Measurements on LiH (Fm-3m) find a shear modulus of 35.9 GPa (polycrystal, 298 K, 6Li isotope, ultrasound), a Young's modulus of 79.3 GPa (polycrystal, 298 K, 7Li isotope, Voigt average of single-crystal constants, ultrasound), a Poisson's ratio of 0.106 (isotropic average of measured elastic constants), a C11 of 66.8 GPa (single crystal, 298 K, 7Li isotope, adiabatic) and a C12 of 15 GPa (single crystal, 298 K, natural Li isotopes, adiabatic). rock-salt LiH was studied in r2SCAN+D3, where its modulus of elasticity in shear (isotropic) equals 48.8 GPa, its E_iso equals 103 GPa, its ν_iso equals 0.0547, its elastic constant C11 equals 94.1 GPa, its elastic constant C12 equals 10.8 GPa and its elastic constant C13 equals 10.8 GPa. Within r2SCAN0, Ba2YCu4O8 (No. 65) is found to have a modulus of elasticity in shear (isotropic) of 46.1 GPa, an E_iso of 123 GPa, a ν_iso of 0.334, an elastic constant C11 of 297 GPa, an elastic constant C12 of 74.5 GPa and an elastic constant C13 of 111 GPa. HfB2O5 (P21/c) was studied in vdW-DF-cx, where its modulus of elasticity in shear (isotropic) equals 143 GPa, its E_iso equals 356 GPa, its ν_iso equals 0.245, its elastic constant C11 equals 404 GPa, its elastic constant C12 equals 144 GPa and its elastic constant C13 equals 110 GPa. In the lab, Y2Ti2O7 (Fd-3m) shows a C11 of 329.5 GPa (single crystal, resonant ultrasound spectroscopy). Within optB86b-vdW, pyrochlore Y2Ti2O7 is found to have a modulus of elasticity in shear (isotropic) of 105 GPa, an E_iso of 267 GPa, a ν_iso of 0.272, an elastic constant C11 of 345 GPa, an elastic constant C12 of 120 GPa and an elastic constant C13 of 120 GPa. In experiments on ZnAl2O4 (Fd-3m), the shear modulus is 95.1 GPa (gahnite, Voigt-Reuss-Hill average, Brillouin scattering), the Young's modulus is 242 GPa (spinel, ceramic, fully dense), the C11 is 295 GPa (spinel, single crystal, 298 K, Brillouin scattering) and the C12 is 163 GPa (spinel, single crystal, 298 K, Brillouin scattering). Within r2SCAN+rVV10, ZnAl2O4 spinel (Fd-3m) is found to have a modulus of elasticity in shear (isotropic) of 110 GPa, an E_iso of 282 GPa, a ν_iso of 0.283, an elastic constant C11 of 309 GPa, an elastic constant C12 of 170 GPa and an elastic constant C13 of 170 GPa. BiMn2O5 (No. 55) was studied in vdW-DF2, where its modulus of elasticity in shear (isotropic) equals 64.2 GPa, its E_iso equals 164 GPa, its ν_iso equals 0.281, its elastic constant C11 equals 147 GPa, its elastic constant C12 equals 94.5 GPa and its elastic constant C13 equals 71.7 GPa. Measurements on SrO (Fm-3m) find a shear modulus of 59 GPa (rocksalt), a Young's modulus of 143 GPa (cubic, polycrystal, 293 K), a Poisson's ratio of 0.212 (rock salt, single crystal, 300 K, Hill average from single-crystal constants, ultrasonic pulse), a C11 of 160.1 GPa (cubic, single crystal, 300 K) and a C12 of 43.5 GPa (cubic, single crystal, 300 K). rock-salt SrO (Fm-3m) was studied in r2SCAN+D4, where its modulus of elasticity in shear (isotropic) equals 60.8 GPa, its E_iso equals 150 GPa, its ν_iso equals 0.237, its elastic constant C11 equals 188 GPa, its elastic constant C12 equals 48.8 GPa and its elastic constant C13 equals 48.8 GPa. O'3-NaNiO2 was studied in DFT-PBE, where its modulus of elasticity in shear (isotropic) equals 63.8 GPa, its E_iso equals 160 GPa, its ν_iso equals 0.254, its elastic constant C11 equals 152 GPa, its elastic constant C12 equals 82.8 GPa and its elastic constant C13 equals 53.0 GPa. Within DFT-PBE, zircon GdVO4 is found to have a modulus of elasticity in shear (isotropic) of 44.8 GPa, an E_iso of 119 GPa, a ν_iso of 0.333, an elastic constant C11 of 209 GPa, an elastic constant C12 of 40.5 GPa and an elastic constant C13 of 78.5 GPa. Measurements on Ni3Al (Pm-3m) find a shear modulus of 77 GPa (γ', polycrystalline average), a Young's modulus of 203.1 GPa (L1_2), a Poisson's ratio of 0.305 (cubic L12, ceramic, 300 K), a C11 of 223 GPa (single crystal, 300 K) and a C12 of 148.6 GPa (cubic L12, single crystal). gamma′-Ni3Al (Pm-3m) was studied in PBE+D3, where its modulus of elasticity in shear (isotropic) equals 97.8 GPa, its E_iso equals 252 GPa, its ν_iso equals 0.290, its elastic constant C11 equals 270 GPa, its elastic constant C12 equals 165 GPa and its elastic constant C13 equals 165 GPa. Experiment gives NaCl (Fm-3m) a shear modulus of 14.8 GPa (treated as isotropic solid), a Young's modulus of 41.07 GPa, a Poisson's ratio of 0.25 (298 K), a C11 of 48.7 GPa (single crystal, 298 K, adiabatic) and a C12 of 12.7 GPa (single crystal, 298 K, adiabatic). rock-salt NaCl (Fm-3m) was studied in rev-vdW-DF2, where its modulus of elasticity in shear (isotropic) equals 16.3 GPa, its E_iso equals 40.4 GPa, its ν_iso equals 0.243, its elastic constant C11 equals 57.4 GPa, its elastic constant C12 equals 10.7 GPa and its elastic constant C13 equals 10.7 GPa. Within B3LYP, filled skutterudite CeFe4P12 is found to have a modulus of elasticity in shear (isotropic) of 127 GPa, an E_iso of 294 GPa, a ν_iso of 0.161, an elastic constant C11 of 317 GPa, an elastic constant C12 of 57.9 GPa and an elastic constant C13 of 57.9 GPa. When Cs2AgBiBr6 (Fm-3m) is measured, the Young's modulus is 22.6 GPa, the C11 is 40.2 GPa (single crystal, 293 K, Brillouin light scattering) and the C12 is 17.6 GPa (by inelastic x-ray scattering, on a single crystal). Within PBE+D3, elpasolite Cs2AgBiBr6 is found to have a modulus of elasticity in shear (isotropic) of 9.22 GPa, an E_iso of 24.6 GPa, a ν_iso of 0.333, an elastic constant C11 of 41.8 GPa, an elastic constant C12 of 15.9 GPa and an elastic constant C13 of 15.9 GPa. In the lab, ZnSb (Pbca) shows a shear modulus of 32.2 GPa (at 300 K, from ultrasonic elastic constants), a Young's modulus of 80.6 GPa (single crystal, 300 K, Hill average of ultrasonic elastic constants) and a Poisson's ratio of 0.253 (single crystal, 300 K, Hill average of ultrasonic elastic constants). Within DFT-r2SCAN, CdSb-type ZnSb is found to have a modulus of elasticity in shear (isotropic) of 35.2 GPa, an E_iso of 87.0 GPa, a ν_iso of 0.238, an elastic constant C11 of 99.4 GPa, an elastic constant C12 of 32.7 GPa and an elastic constant C13 of 32.6 GPa. skutterudite IrAs3 was studied in optB86b-vdW, where its modulus of elasticity in shear (isotropic) equals 86.5 GPa, its E_iso equals 214 GPa, its ν_iso equals 0.236, its elastic constant C11 equals 262 GPa, its elastic constant C12 equals 71.4 GPa and its elastic constant C13 equals 71.4 GPa. Measurements on TiFe (Pm-3m) find a C11 of 310 GPa (B2 (CsCl type), ultrasonic resonance and velocity) and a C12 of 86 GPa (B2 (CsCl type), ultrasonic resonance and velocity). CsCl-type TiFe was studied in DFT-PBEsol, where its modulus of elasticity in shear (isotropic) equals 103 GPa, its E_iso equals 266 GPa, its ν_iso equals 0.290, its elastic constant C11 equals 418 GPa, its elastic constant C12 equals 108 GPa and its elastic constant C13 equals 108 GPa. Ba4Ru3O10 (Cmce) was studied in PBE0, where its modulus of elasticity in shear (isotropic) equals 49.6 GPa, its E_iso equals 129 GPa, its ν_iso equals 0.301, its elastic constant C11 equals 188 GPa, its elastic constant C12 equals 76.5 GPa and its elastic constant C13 equals 67.4 GPa. In the lab, EuTe (Fm-3m) shows a C11 of 93.6 GPa (77.6 K) and a C12 of 6.7 GPa (single crystal, 77.6 K, ultrasonic velocities). Within HSE06+D3, rock-salt EuTe is found to have a modulus of elasticity in shear (isotropic) of 26.4 GPa, an E_iso of 65.0 GPa, a ν_iso of 0.229, an elastic constant C11 of 110 GPa, an elastic constant C12 of 5.0 GPa and an elastic constant C13 of 5.0 GPa. In experiments on LiI (Fm-3m), the shear modulus is 10.89 GPa (NaCl structure, polycrystal, 298 K, Voigt-Reuss-Hill average of single-crystal constants, from single-crystal elastic constants), the Young's modulus is 27.45 GPa (NaCl structure, polycrystal, 298 K, Voigt-Reuss-Hill average of single-crystal constants, from single-crystal elastic constants), the Poisson's ratio is 0.262 (NaCl structure, polycrystal, 298 K, Voigt-Reuss-Hill average of single-crystal constants, from single-crystal elastic constants), the C11 is 28.5 GPa (NaCl type, 298 K, adiabatic) and the C12 is 14 GPa (NaCl type, 298 K, adiabatic). LiI (No. 225) was studied in BEEF-vdW, where its modulus of elasticity in shear (isotropic) equals 12.6 GPa, its E_iso equals 31.4 GPa, its ν_iso equals 0.242, its elastic constant C11 equals 32.9 GPa, its elastic constant C12 equals 14.0 GPa and its elastic constant C13 equals 14.0 GPa. Measurements on Tl3AsSe3 (R3m) find a C11 of 33.9 GPa (acoustic velocity). Within r2SCANh, Tl3AsSe3 (R3m) is found to have a modulus of elasticity in shear (isotropic) of 5.56 GPa, an E_iso of 15.1 GPa, a ν_iso of 0.363, an elastic constant C11 of 25.8 GPa, an elastic constant C12 of 14.2 GPa and an elastic constant C13 of 15.4 GPa. In experiments on CsBr (Pm-3m), the shear modulus is 8.8 GPa, the Young's modulus is 23 GPa (cubic, 293 K, polycrystalline average calculated from single-crystal elastic data), the Poisson's ratio is 0.27 (isotropic value compiled from measured elastic data), the C11 is 30.63 GPa (CsCl type, single crystal, 298 K, adiabatic) and the C12 is 8.3 GPa (CsCl structure, 298 K, adiabatic). CsCl-type CsBr was studied in r2SCAN+D3, where its modulus of elasticity in shear (isotropic) equals 10.3 GPa, its E_iso equals 25.6 GPa, its ν_iso equals 0.245, its elastic constant C11 equals 32.1 GPa, its elastic constant C12 equals 9.1 GPa and its elastic constant C13 equals 9.1 GPa. huntite-type GdFe3(BO3)4 was studied in DFT-PBE, where its modulus of elasticity in shear (isotropic) equals 48.9 GPa, its E_iso equals 133 GPa, its ν_iso equals 0.358, its elastic constant C11 equals 286 GPa, its elastic constant C12 equals 166 GPa and its elastic constant C13 equals 93.6 GPa. In experiments on Nb3Sn (Pm-3n), the Young's modulus is 130 GPa (A15, polycrystal, 300 K, reacted layer, about 1-2 at.% Cu, slightly Sn-poor, vibrating reed), the C11 is 253.8 GPa (single crystal, 300 K, ultrasonic velocity) and the C12 is 112.4 GPa (single crystal, 300 K, ultrasonic velocity). A15 Nb3Sn (Pm-3n) was studied in RPBE, where its modulus of elasticity in shear (isotropic) equals 27.2 GPa, its E_iso equals 77.0 GPa, its ν_iso equals 0.418, its elastic constant C11 equals 203 GPa, its elastic constant C12 equals 132 GPa and its elastic constant C13 equals 132 GPa. When NbIr (P4/mmm) is measured, the Young's modulus is 268 GPa (L1_0). L10 NbIr was studied in LAK, where its modulus of elasticity in shear (isotropic) equals 98.3 GPa, its E_iso equals 261 GPa, its ν_iso equals 0.328, its elastic constant C11 equals 399 GPa, its elastic constant C12 equals 156 GPa and its elastic constant C13 equals 183 GPa. When CuI (F-43m) is measured, the C11 is 45.1 GPa (sphalerite) and the C12 is 30.7 GPa (sphalerite). Within r2SCAN+rVV10, zinc-blende CuI is found to have a modulus of elasticity in shear (isotropic) of 15.5 GPa, an E_iso of 41.8 GPa, a ν_iso of 0.353, an elastic constant C11 of 59.2 GPa, an elastic constant C12 of 41.6 GPa and an elastic constant C13 of 41.6 GPa. Ti2GaN MAX phase was studied in r2SCANh, where its modulus of elasticity in shear (isotropic) equals 125 GPa, its E_iso equals 305 GPa, its ν_iso equals 0.216, its elastic constant C11 equals 346 GPa, its elastic constant C12 equals 84.7 GPa and its elastic constant C13 equals 109 GPa. PrAlO3 (No. 167) was studied in DFT-r2SCAN, where its modulus of elasticity in shear (isotropic) equals 127 GPa, its E_iso equals 316 GPa, its ν_iso equals 0.244, its elastic constant C11 equals 376 GPa, its elastic constant C12 equals 137 GPa and its elastic constant C13 equals 97.8 GPa. PbCrO4 (P21/c) was studied in r2SCAN+D3 (remark: D3 may have made this false), where its modulus of elasticity in shear (isotropic) equals 22.9 GPa, its E_iso equals 60.1 GPa, its ν_iso equals 0.310, its elastic constant C11 equals 117 GPa, its elastic constant C12 equals 23.4 GPa and its elastic constant C13 equals 33.7 GPa. In the lab, MoSe2 (P63/mmc) shows a C11 of 191 GPa (single crystal, micro-Brillouin light scattering) and a C12 of 49 GPa (single crystal, micro-Brillouin light scattering). Within revTPSS, 2H-MoSe2 is found to have a modulus of elasticity in shear (isotropic) of 28.7 GPa, an E_iso of 66.7 GPa, a ν_iso of 0.161, an elastic constant C11 of 179 GPa, an elastic constant C12 of 37.2 GPa and an elastic constant C13 of 3.2 GPa. In experiments on PbS (Fm-3m), the shear modulus is 32.6 GPa (galena, 293 K), the Young's modulus is 71.5 GPa (galena), the Poisson's ratio is 0.276 (isotropic average of measured elastic constants), the C11 is 127 GPa (galena, single crystal, 298 K) and the C12 is 29.8 GPa (cubic). galena (PbS) (No. 225) was studied in vdW-DF3-opt2, where its modulus of elasticity in shear (isotropic) equals 32.0 GPa, its E_iso equals 80.9 GPa, its ν_iso equals 0.266, its elastic constant C11 equals 143 GPa, its elastic constant C12 equals 14.9 GPa and its elastic constant C13 equals 14.9 GPa. When LaPdBi (F-43m) is measured, the Young's modulus is 83 GPa (half-Heusler, polycrystal, PEM). LaPdBi (No. 216) was studied in DFT-r2SCAN, where its modulus of elasticity in shear (isotropic) equals 34.7 GPa, its E_iso equals 90.4 GPa, its ν_iso equals 0.302, its elastic constant C11 equals 134 GPa, its elastic constant C12 equals 47.1 GPa and its elastic constant C13 equals 47.1 GPa. Measurements on LiCaAlF6 (P-31c) find a Young's modulus of 96 GPa (trigonal, 300 K). LiCaAlF6 (P-31c) was studied in r2SCAN0, where its modulus of elasticity in shear (isotropic) equals 40.6 GPa, its E_iso equals 104 GPa, its ν_iso equals 0.276, its elastic constant C11 equals 129 GPa, its elastic constant C12 equals 47.4 GPa and its elastic constant C13 equals 56.4 GPa.